When a neutral Al vacancy defect (Vac_Al) in AlF3 (space group Pm-3m, #221) (periodic cell with 32 atoms) is calculated with PBEsol, the net spin magnetization integrated over the cell is 3 μ_B and the maximum local spin moment is 0.385 μ_B.
When TaW3Si8 (space group Fmmm) is calculated with r2SCAN, the average DOS within approximately ±0.4 eV of the Fermi level is 0.215 states/eV per atom.
When In substituting for Si (next to 1 Co and 3 Ni) in Co2NiSi6 (space group P-3m1) (1 in 24) is calculated with r2SCAN, the energy of substitution is 1.55 eV.
When a (100)-oriented surface of AlGaInN3 (space group P2_1, #4) (9.8 Å thick film) is calculated with PBEsol, the mean nearest-neighbor separation is 1.908 Å, the film thickness measured between the outermost atomic centers is 8.239 Å and the shortest interatomic contact is 1.797 Å.
We ran PBEsol on a neutral Ba vacancy defect (Vac_Ba) in BaO3Ti (space group Amm2, #38) (periodic cell with 30 atoms) and found that its mean outward displacement of first-shell atoms from the defect site is 0.039 Å and its largest atomic shift in the host crystal is 0.091 Å.
We ran LDA on a substitutional Sb impurity at the Se site (Sb_Se) (site 1 of 2) in Al2BrClSe2 (space group Pmm2, #25) ((001) biaxial strain ε∥ = -1.2% (ordered-cell indexing), 25% Sb) and found that its computed electronic gap between occupied and empty levels is 0.000 eV.
When a substitutional Al impurity at the Si site (Al_Si) (site 2 of 3) in Ge11Si3 (space group Cm, #8) (site fraction 1/9) is calculated with MACE-MPA-0 (machine-learned potential), the energy of substitution is 0.15 eV.
We ran LAK on a (11-20)-oriented surface of Al2AsGaSb2 (space group P3m1, #156) (8.6 Å thick film) and found that its IP is 5.08 eV.
As measured, ClK (Fm-3m) has an electronic permittivity of 2.13 (rock-salt, square of optical refractive index) and a refractive index of 1.4904 (at 589 nm). We ran PBE on rock-salt ClK and found that its mean high-frequency relative permittivity is 2.285, its directionally averaged long-wavelength refractive index is 1.512 and its extraordinary minus ordinary refractive index is 0.000.
We ran r2SCAN on a (010)-oriented surface of AuSe (space group C2/m, #12) (7.5 Å thick film) and found that its work function φ is 5.15 eV.
We ran RPBE on a (11-20)-oriented surface of CoCu (space group P-6m2, #187) (4.9 Å thick film) (remark: doubtful: it includes the strain energy of another functional's geometry) and found that its E_surf is 2.23 J/m2.
We ran vdW-DF-cx on a (001) film of FeCo3 (about 8 Å thick ({111} on the underlying cubic axes), with Al for the outermost Fe) and found that its net magnetization is 0.96 μB/atom.
We ran LDA on a (110)-oriented surface of GeO4Si (space group C222_1, #20) (5.1 Å thick film) and found that its computed band gap is 3.95 eV.
We ran LDA on a 2D sheet of Ge2SSe3 (remark: doubtful) and found that its average DOS within approximately ±0.4 eV of the Fermi level is 0.275 states/eV per atom.
In the lab, O2Zr (Pca21) shows a volume of 11.28 Å³/atom (diffraction). We ran PBE on polar orthorhombic O2Zr and found that its mean atomic volume is 11.6 Å³ per atom.
When SnO (P4/nmm) is measured, the optical gap is 4.2 eV (nanostructure, 1 layer, electron energy-loss onset). We ran optB86b-vdW on a sheet of α-SnO (space group P4/nmm) (4 layers) and found that its computed band gap is 0.32 eV.
We ran PBE+D4 on a neutral native O interstitial (O_i) in delafossite CuInO2 (periodic cell with 28 atoms) and found that its net spin magnetization integrated over the cell is 2.074 μ_B and its maximum local spin moment is 0.458 μ_B.
When a (110)-oriented surface of CoNiSi2 (space group Pmm2, #25) (4.3 Å thick film) is calculated with SevenNet-0 (machine-learned potential), the E_surf is 1.12 J/m2.
We ran PBE on Mg substituting for Ti (15-fold site) in Ti3Co2NiSi3 (space group Amm2) (1 in 12) and found that its unit-cell parameter a is 3.717 Å, its cell length b is 10.45 Å, its c is 6.074 Å, its average of the 15 shortest interatomic distances from the doping site is 2.854 Å and its change in average atomic volume is 0.490 %.
When a (11-20)-oriented surface of Ge3Sn (space group R3m, #160) (film thickness: 4.2 Å, termination: H) is calculated with PET-OMAD-S (machine-learned potential), the γ (relative to bulk and molecular H2) is 0.327 J/m2.
When a (110) film of InSb (about 9 Å thick, with As for the outermost Sb) is calculated with PBE+D2, the IP is 4.72 eV.
When AgAlMn2 (space group P4/mmm, #123) is calculated with PBE (remark: not the ground state; doubtful), the Voigt–Reuss–Hill shear modulus is 52.84 GPa, the polycrystalline Young's modulus (Hill) is 131.6 GPa, the stiffness matrix element C11 is 156.5 GPa, the stiffness matrix element C12 is 34.40 GPa, the stiffness matrix element C13 is 66.25 GPa and the stiffness matrix element C33 is 129.3 GPa.
We ran MS2 on a 2D sheet of germanane (GeH) (space group P-3m1, #164) (1L) and found that its IP is 5.08 eV.
We ran PET-MAD-S 1.6 (machine-learned potential) on a neutral Te vacancy defect (Vac_Te) (6-fold site) in a sheet of GeIn2Te4 (28-atom supercell, referenced to the pure elements) (remark: doubtful: the cell's symmetry or starting geometry may have kept it from a lower structure) and found that its E_form is 1.03 eV.
We ran PBEsol on layered perovskite O4Sr2V and found that its average DOS within approximately ±0.2 eV of the Fermi level is 0.333 states/eV per atom, its spin polarization near the Fermi level is 82.91 % and its maximum local spin moment is 0.683 μ_B.
We ran HSE06@PBE on a (100)-oriented surface of GeSi3Sn2 (space group Imm2, #44) (film thickness: 8.2 Å, termination: H) and found that its EA is 3.31 eV.
We ran PBEsol+D3(BJ) on a (100)-oriented surface of α-cristobalite GeO2 (space group P4_12_12, #92) (7.5 Å thick film) and found that its EA is 4.86 eV.
When a neutral native Ga interstitial (Ga_i) in AlGaIn4N6 (space group P3m1, #156) (36-atom supercell, referenced to the pure elements) is calculated with r2SCAN (remark: doubtful: it includes the strain energy of another functional's geometry), the E_form is 3.82 eV.
When a substitutional Sb impurity at the Si site (Sb_Si) (site 1 of 4) in C5GeSi4Sn2 (space group Cm, #8) (site fraction 1/12) is calculated with PBEsol, the average DOS within approximately ±0.4 eV of the Fermi level is 0.127 states/eV per atom.
When AgCo (space group P-6m2, #187) is calculated with PBE, the unit-cell parameter a is 2.709 Å, the c is 4.593 Å, the density is 9.489 g/cm³, the mean nearest-neighbor separation is 2.709 Å and the shortest interatomic contact is 2.709 Å.
When a (11-20)-oriented surface of NaNbO3 (space group R3c, #161) (10.8 Å thick film) is calculated with PBE, the EA is 3.86 eV.
We ran r2SCAN on a neutral Cd vacancy defect (Vac_Cd) in wurtzite CdSe (space group P6_3mc, #186) (periodic cell with 36 atoms) (remark: doubtful: the moment doesn't fit the electron count, so bands are partly filled on this k-mesh) and found that its net spin magnetization integrated over the cell is 1.248 μ_B and its maximum local spin moment is 0.163 μ_B.